Computed values

In2GaP3 (I-4m2) by PET-OMAD-S (machine-learned potential) → bulk modulus 69 GPa
half-Heusler TiIrSb (F4̄3m, cubic) by LDA → bulk modulus 182 GPa
CuAl₂ (P3̄m1, trigonal) by PBEsol → bulk modulus 104 GPa [expt.: CuAl2 (I4/mcm): bulk modulus 117 GPa (powder, equation of state fit)]
β-Mg₃As₂ by PBEsol → bulk modulus 57 GPa
antifluorite K₂S, at 2 GPa by PBEsol → bulk modulus 29 GPa
SrGaSiH (P3m1, trigonal), +2.4% biaxial strain in the (0001) plane by PBEsol → bulk modulus 47 GPa
rocksalt TiC (Fm3̄m, cubic) by PET-OMAD-S (machine-learned potential) → bulk modulus 277 GPa [expt.: bulk modulus 242 GPa (cubic, polycrystal, 293 K)]
NbMo3N4 (P-6m2) by MACE-MPA-0 (machine-learned potential) → bulk modulus 394 GPa
AlB2-type TaB2 (P6/mmm) by PBEsol → bulk modulus 320 GPa [expt.: bulk modulus 336.3 GPa (AlB2-type hexagonal, powder, equation of state from high-pressure X-ray diffraction)]
TiWRuIr (P4mm, tetragonal) by MACE-MPA-0 (machine-learned potential) → bulk modulus 217 GPa
MgAgSn (F-43m) by PBEsol → bulk modulus 65 GPa
ordered CuAl₀.₅Ga₀.₅Se₂ (I4̄, tetragonal) by PBEsol → bulk modulus 72 GPa